{"formula": "intermetallic Zr₂V₃Ir", "sg": "#194", "xc": "hybrid DFT (HSE06)", "DOS within ~0.4 eV of EF [states/eV per atom]": 0.606}
{"formula": "SrAuBi", "sg": "P63/mmc", "xc": "DFT (r2SCAN)", "cell parameter a [Å]": 4.854, "cell length c [Å]": 8.837, "measured": "a = 4.795, c = 8.677 Å (diffraction)"}
{"formula": "intermetallic V₆MnRu", "sg": "#38", "xc": "hybrid DFT (HSE06)", "DOS within ~0.4 eV of EF [states/eV per atom]": 0.676}
{"formula": "Pb₈S₃Se₃Te₂", "sg": "#6", "case": "point defect Vac(Se)× (site 1 of 3), 32-atom supercell", "xc": "DFT (PBEsol)", "remark": "doubtful", "net μ_spin per cell [μ_B]": 0.196, "maximum spin magnetic moment on a single atom [μ_B]": 0.024}
{"formula": "calcium tantalum nitride (Ca₃TaN₃)", "sg": "#63", "case": "point defect Arᵢ×, 28-atom supercell", "xc": "LAK", "calculated widest band gap in the vicinity of the Fermi level [eV]": 0.842, "calculated energy gap between occupied and unoccupied states [eV]": 0.842}
{"formula": "K2Pb2O3", "sg": "I213", "case": "neutral K vacancy, 28-atom cell", "xc": "v2-sregTM", "calculated widest band gap in the vicinity of the Fermi level [eV]": 1.720, "calculated energy gap between occupied and unoccupied states [eV]": 0.000}
{"formula": "MgSc4C2S", "sg": "P-6m2", "xc": "DFT (PBEsol)", "atomic volume [A^3/atom]": 17.1}
{"formula": "In₆P₂AsSb₃", "sg": "#25", "case": "point defect Inᵢ×, 24-atom cell, μi = μi(pure element)", "xc": "MS-B86bl", "remark": "doubtful: it includes the strain energy of another functional's geometry", "defect formation energy [eV]": 1.73}
{"formula": "(1 0 0)-oriented CuSrSeF surface", "sg": "#129", "case": "film thickness 8.0 Å", "xc": "N12-SX", "E_vac − E_CBM [eV]": 2.01}
{"formula": "Zn₇S₂Te₅", "sg": "#160", "xc": "SevenNet-l3i5 (machine-learned potential)", "formation enthalpy [eV atom⁻¹]": -0.52}
{"formula": "α-MoB2", "sg": "P6/mmm", "case": "Cl substituting for B, 1 in 16", "xc": "DFT (r2SCAN)", "DOS within ~0.4 eV of EF [states/eV per atom]": 0.386}
{"formula": "CaPtGa2", "sg": "Cmcm", "xc": "DFT (PBEsol)", "Debye temperature from elastic constants [K]": 257.8}
{"formula": "SnPb₄STe₄", "sg": "#12", "case": "point defect Snᵢ×, 30-atom cell, μi = μi(pure element)", "xc": "DFT (PBEsol)", "defect formation energy [eV]": 2.27}
{"formula": "intermetallic La₃Pt₂In₃", "sg": "#189", "xc": "DFT (r2SCAN)", "calculated Eg [eV]": 0.00}
{"formula": "intermetallic Ti₅Ga₂Sn", "sg": "#69", "case": "point defect Ge(Sn), on 1 of 4 sublattice sites", "xc": "DFT (r2SCAN)", "DOS within ~0.4 eV of EF [states/eV per atom]": 1.161}
{"formula": "Ni2Ge", "sg": "P63/mmc", "xc": "rMS-RPBEl", "DOS within ~0.4 eV of EF [states/eV per atom]": 0.563}
{"formula": "scandium zinc nitride (Sc₃ZnN)", "sg": "#167", "case": "(101̄0) surface, film thickness 7.1 Å", "xc": "DFT (r2SCAN)", "⟨dNN⟩ [Å]": 2.215, "slab thickness between the outermost nuclei [Å]": 6.552, "shortest interatomic distance [Å]": 1.949}
{"formula": "Sc2RuNi", "sg": "Fm-3m", "case": "(110) surface, 4.4 Å film", "xc": "HISS", "remark": "doubtful: it includes the strain energy of another functional's geometry", "surface energy [J/m2]": 1.81}
{"formula": "lanthanum bismuth oxide (LaBiO₃)", "sg": "#62", "case": "(1 0 0) surface, film thickness 9.7 Å", "xc": "MACE-MPA-0 (machine-learned potential)", "surface energy [J/m2]": 0.63}
{"formula": "indium aluminum telluride (In₂AlTe₄)", "sg": "#121", "case": "point defect Bi(In), on 1 of 8 sublattice sites", "xc": "AM05", "remark": "doubtful: it includes the strain energy of another functional's geometry", "energy of substitution [eV]": 0.64}
{"formula": "intermetallic Ir₃InAl₂", "sg": "#123", "case": "point defect Nᵢ×, 24-atom supercell", "xc": "r2SCAN+SOC", "DOS within ~0.4 eV of EF [states/eV per atom]": 0.259}
{"formula": "intermetallic Hf₃ZrCo₄", "sg": "#166", "xc": "TM", "DOS within ~0.4 eV of EF [states/eV per atom]": 0.618, "spin polarisation of the electronic states near the Fermi level [%]": 54.34, "maximum spin magnetic moment on a single atom [μ_B]": 1.214}
{"formula": "Sn₂Si₄C₃Ge₃", "sg": "#1", "case": "point defect Vac(C)× (next to 3 Si and 1 Sn), 24-atom cell, μi = μi(pure element)", "xc": "hybrid DFT (HSE06)", "remark": "doubtful: it includes the strain energy of another functional's geometry", "defect formation energy [eV]": 0.19}
{"formula": "cesium copper gold chloride (Cs₂CuAuCl₆)", "sg": "#139", "case": "(1 0 0) surface, film thickness 7.1 Å", "xc": "hybrid DFT (HSE06)", "calculated Eg (direct) [eV]": 2.099}